Calculated properties

## monoclinic InGaScAlO6 (space group Cm, monoclinic)
MACE-MPA-0 (machine-learned potential) results
remark: doubtful: the cell and its end members may not have kept one structure
energy of mixing ΔE_mix (reference states: InGaAl2O6 and InGaSc2O6, both in space group Cm): 66.70 meV/atom

## monoclinic ordered SiSe0.5S1.5 (space group Cm, monoclinic)
PBE+D3(BJ) results
cell volume per atom: 25 Å3/atom

## tetragonal YTaO4 (space group I-4m2, tetragonal), Va_O^0 (next to 2 Ta), 30-atom cell
B3LYP results
calculated width of the largest electronic gap close to EF: 3.494 eV
calculated energy of the lowest unoccupied state relative to the highest occupied state: 1.023 eV
total spin magnetic moment of the cell: 0.011 μB
largest local magnetic moment (spin contribution): 0.001 μB
experiment: YTaO4 (phase not stated): optical gap 5.1 eV (undoped, absorption and luminescence spectra)

## cubic Nb3WC4 (space group Pm-3m, cubic)
DFT-LDA results
cell volume per atom: 11 Å3/atom

## beta-HfNCl, N_i^0, under +1.6% of biaxial strain in the (0001) plane (on the ordered crystal's own axes), 24-atom cell
PBE+D3(BJ) results
total spin magnetic moment of the cell: 1 μB
largest local magnetic moment (spin contribution): 0.320 μB

## rhombohedral SrSnNCl (space group R3m, rhombohedral)
PBEsol+D3 results
calculated width of the largest electronic gap close to EF: 1.621 eV
calculated energy of the lowest unoccupied state relative to the highest occupied state: 1.621 eV

## baddeleyite (ZrO2), (001) surface plane, 5.2 Å film
DFT (PBEsol) results
surface energy γ: 1.3 J/m2
experiment: ZrO2 (monoclinic, P21/c): mean surface energy 1.9 J/m² (surface enthalpy, derived from experimental data)

## orthorhombic Ru3Pt (space group Imm2, orthorhombic), (100) surface plane, 5.4 Å film
MACE-MPA-0 (machine-learned potential) results
surface energy γ: 2.7 J/m2

## Al2CS (space group R-3m)
rev-vdW-DF2 results
cell volume per atom: 12 Å3/atom

## 1T-NbSe2 (space group P-3m1, trigonal), free-standing 2D crystal, 1 layer
SevenNet-0 (machine-learned potential) results
remark: doubtful: it includes the strain energy of another functional's geometry
enthalpy of formation: -0.8 eV atom⁻¹

## rhombohedral ordered Ga0.5Al0.5As0.5Sb0.5 (space group R3m, rhombohedral)
PET-OMAD-S (machine-learned potential) results
cell volume per atom: 26 Å3/atom

## GaAl2As3 (space group I-4m2), (100) surface, 4.0 Å film
r2SCAN meta-GGA results
remark: doubtful: it includes the strain energy of another functional's geometry
surface energy γ: 0.7 J/m2

## 3R-GaSe, free-standing 2D crystal, 1 layer
DFT-LDA results
calculated band gap Eg: 2.2 eV
experiment: GaSe (R3m): band gap 3.5 eV (film, doped, 1 layer, 77 K, Scanning tunnelling spectroscopy)

## rhombohedral NiO8ICl (space group R3, rhombohedral), N_O (site 2 of 4), 1 in 24
r2SCAN+rVV10 results
total spin magnetic moment of the cell: 7 μB
largest local magnetic moment (spin contribution): 1.664 μB

## Ga5BiAl2O12 (space group R3)
DFT (PBE) results
enthalpy of formation: -2.0 eV atom⁻¹

## rhombohedral ordered In0.75Al0.25P0.75As0.25 (space group R3m, rhombohedral), Va_Al^0, 32-atom cell
WC results
remark: doubtful: the moment doesn't fit the electron count, so bands are partly filled on this k-mesh
total spin magnetic moment of the cell: 1.876 μB
largest local magnetic moment (spin contribution): 0.297 μB

## L12 NiPt3 (space group Pm-3m, cubic), Ru_Ni, 1 in 8
DFT (PBEsol) results
density of states within about 0.4 eV of the Fermi energy: 1.444 states/eV per atom
spin polarisation near the Fermi level: -22.62 %
largest local magnetic moment (spin contribution): 0.839 μB

## monoclinic ordered Si0.5Ge0.375Sn0.125 (space group Pm, monoclinic)
DFT (PBE) results
unit-cell parameter a: 6.639 angstrom
lattice parameter b: 4.027 angstrom
unit-cell edge length c: 7.004 angstrom
conventional unit-cell parameter β: 90.03 degrees

## face-centered cubic Pd
DFT (PBE) results
polycrystalline longitudinal elastic wave velocity vl: 4.416 km/s
transverse sound velocity vt of the polycrystalline aggregate: 1.911 km/s
Debye temperature from elastic constants: 258.9 K
experiment: longitudinal speed of sound 4.57 km/s (ultrasonic), transverse speed of sound 1900 m/s (fcc), Debye temperature 274 K (compiled low-temperature limit)

## rhombohedral NaRhO2 (space group R-3m, rhombohedral)
DFT (PBE) results
cell volume per atom: 11 Å3/atom
experiment: volume 10.75 Å³/atom (diffraction)

## trigonal PdAuCuSn2 (space group P3m1, trigonal), (11-20) surface plane, 6.7 Å film
r2SCAN meta-GGA results
surface energy γ: 0.7 J/m2

## TaNbC2 (space group C2/m), (100) surface, 11.0 Å film
DFT (PBEsol) results
mean nearest-neighbour distance: 2.164 angstrom
geometric slab thickness excluding atomic radii: 9.478 angstrom
smallest interatomic separation: 2.070 angstrom

## Zr2CN (space group R-3m), (11-20) surface, 4.9 Å film
r2SCAN meta-GGA results
surface energy γ: 3.3 J/m2

## trigonal YScGaN3 (space group P3m1, trigonal), C_N (next to 3 Ga and 3 Sc), 1 in 12
DFT (PBE) results
remark: doubtful
total spin magnetic moment of the cell: 0.956 μB